Calculations on the (010) surface of TlAlPAs in Pm (10.4 Å film) with HSE06+D3(BJ) yield an IP of 5.55 eV.
Calculations on a sheet of HfSSe in Cm (1 layer) with r²SCAN+D3(BJ) yield an IP of 6.15 eV.
Calculations on the (100) surface of ZrO2 in Pca21 (10.5 Å film) with HSE06@PBE (remark: doubtful: the cells may differ in a second way, such as a distortion that only some of them made, so their differences needn't come from the stated change) yield an IP of 8.53 eV.
Calculations on a (10-10)-oriented surface of Li2ZrF6 in #162 (17.2 Å thin film) with PBEsol yield an IP of 8.81 eV.
With r2SCAN, we obtain for a (001)-oriented surface of CdO in #225 (14.1 Å thin film) an IP of 4.98 eV.
With HSE06@PBE, we obtain for a (100)-oriented surface of GeSiO4 in #31 (4.2 Å thin film) an IP of 8.56 eV.
With PBE, we obtain for a (11-20)-oriented surface of CaCd2As2 in #164 (4.5 Å thin film) an IP of 4.70 eV.
Calculations on a two-dimensional structure of Bi2Sb2SeS3Te2 with PBE (remark: doubtful) yield an IP of 5.76 eV.
With PBE, we obtain for a (010)-oriented surface of InGaPAs in #8 (8.3 Å thin film) an IP of 5.07 eV.
Calculations on a (100)-oriented surface of ZrTiO4 in #31 (3.9 Å thin film) with PBEsol yield an IP of 7.61 eV.
With PBE+D4, we obtain for a two-dimensional structure of LaBiO2I2 in #99 (1 ML) (remark: doubtful) an IP of 6.39 eV.
With HSE06@PBE, we obtain for a two-dimensional structure of GeBiSbTe4 in #160 (1 ML) (remark: doubtful) an IP of 4.87 eV.
Calculations on a (0001) surface slab of CdSnO3 (about 15 Å thick, orientation given in the ordered crystal's axes, with magnesium in place of the outermost cadmium) with LDA yield an IP of 6.40 eV.
Calculations on a (100)-oriented surface of BaCdSbF in #129 (4.6 Å thin film) with r2SCAN yield an IP of 3.66 eV.
Calculations on an indium atom occupying a zirconium lattice site (InZr) in a sheet of HfZrN2Cl2 (sublattice concentration 1/4) with HSE06@PBE (remark: doubtful) yield an IP of 7.58 eV.
With r²SCAN+rVV10, we obtain for a two-dimensional structure of MoSSe in #164 (2 layers thick) an IP of 5.99 eV.
With LDA, we obtain for a two-dimensional structure of W2MoS3Se3 in #8 (2 layers thick) (remark: doubtful) an IP of 5.60 eV.
With PBE+D3(BJ), we obtain for a two-dimensional structure of 3R-MoS2 (5 layers thick) (remark: doubtful) an IP of 5.32 eV. Experimentally, MoS2 (2H monolayer, P63/mmc) has an ionisation energy of 6.02 eV (monolayer, UPS).
With PW91, we obtain for the (110) surface of chalcopyrite MgSiN2 in I-42d (6.5 Å film) an IP of 5.26 eV.
Calculations on a (010)-oriented surface of Ga2AlPAs2 in #44 (4.0 Å thin film) with HSE06@PBE yield an IP of 5.76 eV.
With PBEsol, we obtain for a (11-20)-oriented surface of HCdOCl in #186 (5.5 Å thin film) an IP of 7.42 eV.
With PBE0@PBE, we obtain for a (110)-oriented surface of antifluorite Rb2Se (11.5 Å thin film) an IP of 4.39 eV.
Calculations on a (010)-oriented surface of ScGaAlN3 in #44 (6.6 Å thin film) with optB88-vdW yield an IP of 4.68 eV.
Calculations on the (100) surface of CdZnF4 in Cmmm (13.9 Å film) with r2SCAN yield an IP of 8.71 eV.
Calculations on a (010)-oriented surface of InGa3As4 in #8 (4.1 Å thin film) with PBEsol yield an IP of 5.49 eV.
With PBEsol, we obtain for a (110)-oriented surface of vacancy-ordered double perovskite Cs2SnCl6 (7.3 Å thin film) an IP of 7.19 eV.
With HSE06@PBE, we obtain for a two-dimensional structure of CdZnCl4 in #12 (2 layers thick) an IP of 8.78 eV.
With rev-vdW-DF2, we obtain for a sheet of GeBiSbSe4 in R3m (1 layer) (remark: doubtful) an IP of 5.88 eV.
With PBE, we obtain for a (010)-oriented surface of TaVO5 in #11 (9.3 Å thin film) an IP of 6.44 eV.
Calculations on the (100) surface of In4GaP2As3 in Imm2 (8.5 Å film) with PBE yield an IP of 4.98 eV.
Calculations on a two-dimensional structure of BiSb5Se3Te6 in #8 (1 ML) with PBE+D3(BJ) yield an IP of 4.95 eV.
With HSE06, we obtain for the (110) surface of zinc-blende GaSb in F-43m (12.8 Å film) an IP of 4.85 eV. Experiment gives the (110) surface of GaSb (F-43m) an ionisation energy of 4.76 eV (single crystal, (110) face, photoelectric threshold).